We ran HSE06@PBE on cubic lead zirconate and found that its calculated smallest direct gap is 3.498 eV.
We ran PBE on LaRu3GeSi in P63/mmc, #194 and found that its density of states within about 0.4 eV of the Fermi level is 0.868 states/eV per atom.
When a two-dimensional structure of HfSnSe2Te2 (+2% uniaxial strain in its plane, at right angles to a shortest lattice vector) is calculated with PET-OMat-S (machine-learned potential), the energy relative to the unstrained cell is 1.097 meV/atom and the uniaxial stress, positive in tension is 0.282 N/m.
We ran AM05 on CuAu-ordered GaSb0.5As0.5 (+1.6% biaxial strain in the (100) plane) and found that its volume is 26.3 Å³ per atom.
We ran r²SCAN on TaNbCo6 in P4/mmm and found that its density of states within about 0.2 eV of the Fermi level is 0.871 states/eV per atom.
When TiS2 (C2/m) is measured, the volume is 39.12 Å³/atom (diffraction). We ran MACE-MPA-0 (machine-learned potential) on spinel titanium disulfide and found that its volume is 20.1 Å³ per atom.
We ran PBE+D3 on a two-dimensional structure of Bi3SbTe6 and found that its electron affinity is 4.29 eV.
When WPBr in P-6m2, #187 (on the lattice of WPI) is calculated with PBE+D3(BJ), the density of states within about 0.2 eV of the Fermi level is 0.990 states/eV per atom.